Calculated properties

## molybdenum sulfide MoS₂, two-dimensional crystal, +1.5% uniaxial strain along a shortest lattice vector
non-SCC DFTB+LJ (tight binding) results
remark: without LO-TO splitting
ω_max(Γ): 723 cm⁻¹

## tantalum tungsten carbide TaWC (space group P3m1)
GGA-PBEsol results
bulk modulus B_0: 301 GPa

## Pb₂CGe (space group P3m1)
BLYP results
remark: doubtful: it includes the strain energy of another functional's geometry
formation enthalpy: 0.96 eV atom⁻¹

## YScInAlO₆ (space group R3)
SCAN results
theoretical electronic band gap: 4.23 eV

## wurtzite InN (space group P6₃mc)
r²SCAN results
remark: without LO-TO splitting
ω_max(Γ): 571 cm⁻¹
lab value: InN (F-43m): highest zone-centre phonon 457 cm⁻¹ (film, Raman scattering)

## LuCuPI (space group P3m1)
HSE results
theoretical smallest valence-to-conduction band gap at the same k-point: 2.538 eV

## Ag-Zn-Sn compound Ag₆ZnSn (space group Pmm2), -2.4% biaxial strain in the (100) plane
AM05 results
density of states N(E) averaged over approximately E_F ± 0.2 eV: 0.319 states/eV per atom

## Nb-W compound NbW (space group Cmmm)
GGA-PBE results
wavenumber of the lowest-lying optical phonon at the Brillouin zone centre (negative if imaginary): 163.1 cm⁻¹

## GeSb (space group Fm3̄m), +1% biaxial strain in the (001) plane
RPBE+SOC results
remark: doubtful: it includes the strain energy of another functional's geometry
energy relative to the unstrained structure: -1.949 meV/atom

## GeSi₄C₅ (space group R3m)
r²SCAN results
formation enthalpy: -0.21 eV atom⁻¹

## potassium scandium hafnium oxide KScHf₂O₆ (space group Amm2)
WC results
theoretical smallest valence-to-conduction band gap at the same k-point: 3.679 eV

## 3C-SiC, +1% uniaxial strain along [001]
GW (G0W0@LDA) results
theoretical electronic band gap: 2.22 eV
lab value: unstrained SiC (3C, F-43m): band gap 2.39 eV (298 K)

## lead titanium oxide PbTiO₃ (space group Amm2)
GW (G0W0@PBE) results
theoretical electronic band gap: 3.75 eV

## Ti4CN3 (space group R-3m), on the lattice of Hf4CN3
GGA-PBEsol results
avg. NN distance r_NN: 2.244 Å
average distance from the Ti site to its 6 nearest neighbors: 2.261 Å

## PbMg₂SeTe₂ (space group Cm)
GGA-PBEsol results
theoretical smallest valence-to-conduction band gap at the same k-point: 1.475 eV

## KAg₂BN₂ (space group I4/mmm)
DFT-LDA results
remark: doubtful
density of states N(E) averaged over approximately E_F ± 0.2 eV: 0.066 states/eV per atom

## zirconium titanium sulfide ZrTiS₄ (space group P4̄m2), at 2 GPa
PBE0 results
remark: doubtful: the k-points may have missed a band edge, or a crossing of bands
theoretical electronic band gap: 1.81 eV

## GeSn₃S₅Se₃ (space group Pm), +1.6% biaxial strain in the (001) plane
PBE+D3(BJ) results
directional harmonic mean hole mass ⟨1/m_h*⟩⁻¹: 0.576 mₑ
energy relative to the unstrained structure: 4.699 meV/atom
average in-plane stress (tensile positive): 2.054 GPa

## lanthanum aluminum oxide LaAlO₃ (space group Imma), +1.2% biaxial strain in the (001) plane
r²SCAN results
d_max from O to its first coordination shell: 1.925 Å
(001) out-of-plane strain: -0.610 %

## barium titanium lead oxide Ba₂TiPbO₆ (space group Amm2)
GGA-PBE results
volume per atom: 15.2 Å3/atom

## Ge₂ZrTiO₆ (space group Pmm2), at 12 GPa
GGA-PBEsol results
d_max from Ti to its first coordination shell: 1.719 Å
ΔV/V: -9.484 %

## cesium magnesium cobalt fluoride Cs₃MgCo₂F₉ (space group P6₃/mmc)
PBE+U results
formation enthalpy: -2.91 eV atom⁻¹

## strontium bismuth tantalum oxide Sr₂BiTaO₆ (space group Pmm2), on the lattice of Ca2BiTaO6
TPSS results
m_e*: 2.44 mₑ

## Sn₃S₂Se (space group P3̄m1)
GGA-PBEsol results
bulk modulus B_0: 59 GPa

## indium gallium aluminum arsenide InGaAlAs₃ (space group P3m1)
r2SCAN+D3(BJ) results
bulk modulus B_0: 71 GPa

## GeSiO₄ (space group C2), -3.6% biaxial strain in the (001) plane
DFT-LDA results
remark: doubtful
directional harmonic mean hole mass ⟨1/m_h*⟩⁻¹: 3.423 mₑ

## zinc tin oxide ZnSnO₂ (space group P4mm)
PBE+D3(BJ) results
remark: doubtful
directional harmonic mean hole mass ⟨1/m_h*⟩⁻¹: 1.098 mₑ

## Mg5Se2Te3 (space group Cm)
MACE-MPA-0+D3(BJ) (machine-learned potential) results
formation enthalpy: -0.98 eV atom⁻¹

## Sc2NF2Br (space group P-6m2)
PET-MAD-S 1.6 (machine-learned potential) results
wavenumber of the lowest-lying optical phonon at the Brillouin zone centre (negative if imaginary): -225.8 cm⁻¹

## cesium gallium telluride CsGaTe₂ (space group C2/c), -3% biaxial strain in the (010) plane
HSE06@PBE results
theoretical smallest valence-to-conduction band gap at the same k-point: 2.254 eV

## Mo3S4Se2, sheet
GGA-PBE results
electron affinity (EA): 3.92 eV

## Ba₂Bi₂O₂Se₃ (space group C2/m), +0.75% uniaxial strain along [010]
GGA-PBEsol results
m_e*: 0.33 mₑ